Crystal, Symmetry, System, Functional, Remark, Result, experiment
Co3FeO8, "Immm, no. 71", -, DFT (r2SCAN), -, volume 8.6 A^3/atom, -
Hf15MoO32 (001) surface, "Cm, no. 8", -, DFT (r2SCAN), may be polar, surface energy γ 1.26 J/m^2, -
Bi4GeS7, "C2/m, no. 12", -, vdW-DF-cx, -, density ρ 6.46 g/cm3; E_compound − E_competing phases 29 meV atom⁻¹, -
La3AgGeS7, P63, (10-10) surface, DFT (r2SCAN), -, adsorption energy of the undissociated H2 molecule with the r²SCAN meta-GGA -0.14 eV, -
Tl2Cu2SnTe4, "Fmm2, no. 42", -, r2SCANh, -, ΔEf -0.27 eV per atom, -
K2BaMnV2O8, "P-3m1, no. 164", -, r2SCAN+U, -, density ρ 4.00 g/cm3; E_compound − E_competing phases -25 meV atom⁻¹, -
In27P26N, F-43m, -, r2SCAN+rVV10, -, shear elastic modulus 34 GPa; Young's modulus (Y) 88 GPa, -
RhCuAl2 (110) surface, "Fm-3m, no. 225", sites: 2, "RPA, on RPBE's structures", -, CO adsorption energy E_ads calculated within the random-phase approximation (RPA) -0.74 eV, -
Mg2HgF6, "P-31m, no. 162", -, hybrid DFT (HSE06), -, calculated minimum direct band gap 5.80 eV, -
YbPd3B, "Pm-3m, no. 221", -, r2SCAN+rVV10, -, ΔEf -0.60 eV per atom, -
Bi2MgS4, "R-3m, no. 166", "neutral S monovacancy (V(S)), S-rich conditions", HSE06+D3, -, formation energy 1.96 eV, -
mitrofanovite Pt3Te4, -, -, r2SCAN+rVV10, -, volume 23.8 A^3/atom, volume 23.21 Å³/atom (diffraction)